When TaPt2 (Cmcm) is measured, the volume is 15.90 Å³/atom (diffraction). When TaPt2 (space group Immm) is calculated with r2SCAN, the volume is 15.8 Å³ per atom.

When LaCo2Ga (space group #166) is calculated with AM05, the volume is 17.7 Å³ per atom.

Measurements on Nb (Im-3m) find a volume of 18.07 Å³/atom (diffraction). When ω-Nb (space group P6/mmm) is calculated with LDA, the volume is 17.5 Å³ per atom.

We ran PET-OMAD-S (machine-learned potential) on AuIn2Ga (space group R3m) and found that its volume is 22.8 Å³ per atom.

When unstrained ZrN (Fm-3m) is measured, the volume is 11.99 Å³/atom (diffraction). We ran LDA on rock salt ZrN (space group #225) (-3% biaxial strain in the (111) plane) and found that its volume is 11.2 Å³ per atom.

When CuHg2BS4 (space group #82) is calculated with BEEF-vdW, the volume is 20.2 Å³ per atom.

Measurements on unstrained Rb2SnCl6 (Fm-3m) find a volume of 28.94 Å³/atom (diffraction). We ran PBEsol on vacancy-ordered double perovskite Rb2SnCl6 (+1% uniaxial strain along [001]) and found that its volume is 28.8 Å³ per atom.

We ran r2SCAN on Al2BP3 (space group #119) and found that its volume is 17.4 Å³ per atom.